ordered TlI0.5Br0.5 (R-3m) / DFT-HSE06 / theoretical minimum direct energy gap: 2.63 eV
Ge4As2Te7 (R-3m) / DFT-HSE06 / theoretical minimum direct energy gap: 0.43 eV
LiYSe2 (I41/amd) / DFT-HSE06 / theoretical minimum direct energy gap: 2.38 eV
rubidium cyanate (Pbcm) / r2SCAN+rVV10 / theoretical minimum direct energy gap: 5.22 eV
ordered ZnSe0.8S0.2 (R3m) / DFT-HSE06 / theoretical minimum direct energy gap: 2.46 eV; vs measured: ZnSe0.8S0.2 (P63mc): band gap = 2.84 eV (nanostructure, UV-vis absorption edge)
Sr2MgO2I2 (I4/mmm) / HSEsol / theoretical minimum direct energy gap: 5.28 eV / theoretical band gap with SOC: 4.85 eV / mass density: 4.93 g/cm^3 / energy above the convex hull of competing phases: 59 meV atom⁻¹
K2PtP2 (Cmcm) / DFT-PBE / theoretical minimum direct energy gap: 0.69 eV
ordered Y2Se2.5S0.5 (Pmc2_1) / DFT-HSE06 / theoretical minimum direct energy gap: 1.20 eV
K3Ca2Y3Se8 (Pm) / DFT-HSE06 / theoretical minimum direct energy gap: 2.12 eV
cubic perovskite rubidium magnesium fluoride / DFT-HSE06 / theoretical minimum direct energy gap: 9.78 eV
lithium cyanide (Pnma) / DFT-PBE / theoretical minimum direct energy gap: 5.75 eV
LiFe2F6 (P42/mnm) / DFT-r2SCAN / theoretical minimum direct energy gap: 0.37 eV
LuBiO4 (I41/a) / HSE06+D3 / theoretical minimum direct energy gap: 2.60 eV / mass density: 10.02 g/cm^3 / energy above the convex hull of competing phases: 7 meV atom⁻¹
Ba2NiPoO6 (Fm-3m) / PBE0 / theoretical minimum direct energy gap: 1.72 eV / mass density: 7.57 g/cm^3
RbAgGe2S5 (P2221) / DFT-HSE06 / theoretical minimum direct energy gap: 3.01 eV
tavorite-type basic iron sulfate (C2/c) / DFT-PBEsol / theoretical minimum direct energy gap: 0.65 eV